compound	symmetry	case	theory	result	observed
SmBiW2O9	Pnma	-	rVV10	cell volume per atom 14.6 Å^3/atom	volume = 14.09 Å³/atom (293 K, diffraction)
KTP-type thallium titanyl phosphate	-	-	r2SCAN	ΔEf -2.57 eV/atom	-
Li2CdGeS4	Pmn21	-	HSEsol	theoretical E_gap 3.45 eV	optical gap = 3.1 eV (at an unstated temperature, by diffuse reflectance)
pentatitanium trisilicide	P6₃/mcm, hexagonal	-	BEEF-vdW	elastic modulus C33 275 GPa; elastic modulus C44 94.6 GPa; elastic modulus C66 87.2 GPa	C33 = 268 GPa (hexagonal Ti5Si3, 298 K), C44 = 93 GPa (hexagonal Ti5Si3, 298 K), C66 = 89.3 GPa (single crystal, rectangular parallelepiped resonance)
nickel orthotellurate	R3, rhombohedral	r2SCAN+U relaxed structure	LC-ωPBE	theoretical E_gap 8.78 eV	band gap = 2.6 eV (single crystal, optical transmittance)
potassium hexaboride	Pm3̄m, cubic	-	r²SCAN+rVV10	cell volume per atom 10.6 Å^3/atom	-
cadmium oxide	Fm3̄m, cubic	-	rVV10	long-wavelength transverse optical (TO) phonon frequency 239 cm-1	zone-centre TO phonon = 270 cm⁻¹ (cubic)
2H-tungsten diselenide	-	-	r²SCAN, corrected for spin-orbit coupling	ΔEf -0.59 eV/atom	formation enthalpy = -185.3 kJ/mol (298 K)
magnesium aluminate spinel	-	-	r²SCAN+rVV10	ΔEf -3.31 eV/atom	formation enthalpy = -2299 kJ/mol, or -3.404 eV/atom (298 K, NIST-JANAF thermochemical tables)
CrB-type HfPt	-	-	B3LYP	ΔEf -1.33 eV/atom	formation enthalpy = -226 kJ/mol (experimental value quoted from Gachon et al.)
Ba3Ho2P4S16	Pbcn	-	r²SCAN+rVV10	cell parameter a 19.078 Å; cell length b 10.231 Å; cell length c 12.578 Å	a = 19.088, b = 10.248, c = 12.565 Å (293 K, diffraction, on the paper's own axes)
Mg₂Cu	Fddd, orthorhombic	-	HSEsol	cell parameter a 5.237 Å; cell length b 8.983 Å; cell length c 18.146 Å	a = 9.07 Å (oF48, on the paper's own axes)
PtHg₂	P4/mmm, tetragonal	-	AM05	cell parameter a 4.734 Å; cell length c 2.922 Å	a = 4.675, c = 2.918 Å (PtHg2 type, tetragonal)
Cs2ZnGe3Te8	P212121	-	MS2	cell volume per atom 37.1 Å^3/atom	volume = 35.86 Å³/atom (293 K, diffraction)
Y3Sc2Al3O12	Ia-3d	on the r2SCAN structure	DD-RSH-CAM with spin-orbit coupling	theoretical smallest valence-to-conduction band separation at the same k-point 7.73 eV	band gap = 6.0 eV (garnet, 298 K)
layered lithium cobalt oxide	R3̄m, rhombohedral	-	PBE0	cell volume per atom 7.9 Å^3/atom	volume = 8.06 Å³/atom (diffraction)